{"compound": "S2 Se2 Sn1 Zr1", "space_group": "Cm, monoclinic", "system": "biaxially strained by -3% in the (010) plane", "method": "r²SCAN", "lattice parameter along the a axis [Å]": 12.74, "b-axis length [Å]": 7.716, "c [Å]": 7.284, "crystallographic density Dx [g cm⁻³]": 4.864, "nearest-neighbor distance averaged over all atoms [Å]": 2.576, "shortest center-to-vertex distance in the Sn coordination polyhedron [Å]": 2.615}
{"compound": "Cu1 Rh1 Ti1", "space_group": "Cmcm, orthorhombic", "method": "PBEsol", "lattice parameter along the a axis [Å]": 3.337, "b-axis length [Å]": 12.44, "c [Å]": 3.889, "crystallographic density Dx [g cm⁻³]": 8.817, "nearest-neighbor distance averaged over all atoms [Å]": 2.565}
{"compound": "Ga7AlTe3Se5", "space_group": "P3m1", "system": "+1.5% biaxial strain in the (0001) plane", "method": "r2SCAN+D3(BJ)", "lattice parameter along the a axis [Å]": 3.935, "c [Å]": 32.53, "crystallographic density Dx [g cm⁻³]": 4.920, "nearest-neighbor distance averaged over all atoms [Å]": 2.497, "shortest center-to-vertex distance in the Te coordination polyhedron [Å]": 2.624, "maximum first-shell Te–neighbour separation r_max [Å]": 2.627}
{"compound": "Se1 Te2", "space_group": "P63mc, hexagonal", "system": "+3% uniaxial strain parallel to [0001]", "method": "HSE06+D3", "lattice parameter along the a axis [Å]": 4.030, "c [Å]": 13.19, "crystallographic density Dx [g cm⁻³]": 5.984, "nearest-neighbor distance averaged over all atoms [Å]": 2.869, "shortest center-to-vertex distance in the Se coordination polyhedron [Å]": 2.815, "maximum first-shell Se–neighbour separation r_max [Å]": 2.815}
{"compound": "Ge2 Hf1 Ni2 Si2 Zr3", "space_group": "Cm, monoclinic", "method": "r²SCAN", "lattice parameter along the a axis [Å]": 9.836, "b-axis length [Å]": 3.900, "c [Å]": 9.593, "crystallographic density Dx [g cm⁻³]": 7.885, "nearest-neighbor distance averaged over all atoms [Å]": 2.489, "angle between the a and c axes of the conventional cell [degrees]": 118.1}
{"compound": "Ba3Sr5Ti8O24", "space_group": "P4/mmm", "system": "-1.5% biaxial strain in the (110) plane", "method": "r²SCAN", "lattice parameter along the a axis [Å]": 7.869, "c [Å]": 7.771, "crystallographic density Dx [g cm⁻³]": 5.582, "nearest-neighbor distance averaged over all atoms [Å]": 2.101, "shortest center-to-vertex distance in the Sr coordination polyhedron [Å]": 2.718, "maximum first-shell Sr–neighbour separation r_max [Å]": 2.844}
{"compound": "Ni1 P1 Rh1", "space_group": "P4/nmm, tetragonal", "method": "PBEsol", "lattice parameter along the a axis [Å]": 3.464, "c [Å]": 5.841, "crystallographic density Dx [g cm⁻³]": 9.126, "nearest-neighbor distance averaged over all atoms [Å]": 2.249}
{"compound": "B4 Nb3", "space_group": "Immm, orthorhombic", "method": "r²SCAN", "lattice parameter along the a axis [Å]": 3.144, "b-axis length [Å]": 3.301, "c [Å]": 14.10, "crystallographic density Dx [g cm⁻³]": 7.309, "nearest-neighbor distance averaged over all atoms [Å]": 2.071, "shortest center-to-vertex distance in the Nb coordination polyhedron [Å]": 2.370, "experimental value": "a = 3.137, b = 3.305, c = 14.82 Å (diffraction, on the paper's own axes), density = 7.32 g/cm³ (X-ray)"}
{"compound": "Pd1 Pt3 Se8", "space_group": "R-3m, rhombohedral", "method": "r2SCAN+D3(BJ)", "lattice parameter along the a axis [Å]": 7.379, "c [Å]": 17.06, "crystallographic density Dx [g cm⁻³]": 8.195, "nearest-neighbor distance averaged over all atoms [Å]": 2.506}
{"compound": "Bi2InS4Cl", "space_group": "C2/m", "method": "r²SCAN", "lattice parameter along the a axis [Å]": 12.53, "b-axis length [Å]": 3.917, "c [Å]": 8.825, "crystallographic density Dx [g cm⁻³]": 5.982, "nearest-neighbor distance averaged over all atoms [Å]": 2.700, "angle between the a and c axes of the conventional cell [degrees]": 116.8}
{"compound": "C2 Fe1 Lu1", "space_group": "P4/nmm, tetragonal", "method": "PBEsol", "lattice parameter along the a axis [Å]": 3.402, "c [Å]": 7.324, "crystallographic density Dx [g cm⁻³]": 9.986, "nearest-neighbor distance averaged over all atoms [Å]": 1.800}
{"compound": "Cd1 I3", "space_group": "C2, monoclinic", "system": "biaxially strained by +2.4% in the (100) plane", "method": "r²SCAN", "lattice parameter along the a axis [Å]": 13.14, "b-axis length [Å]": 7.097, "c [Å]": 9.537, "crystallographic density Dx [g cm⁻³]": 4.300, "nearest-neighbor distance averaged over all atoms [Å]": 2.839, "shortest center-to-vertex distance in the I coordination polyhedron [Å]": 2.821}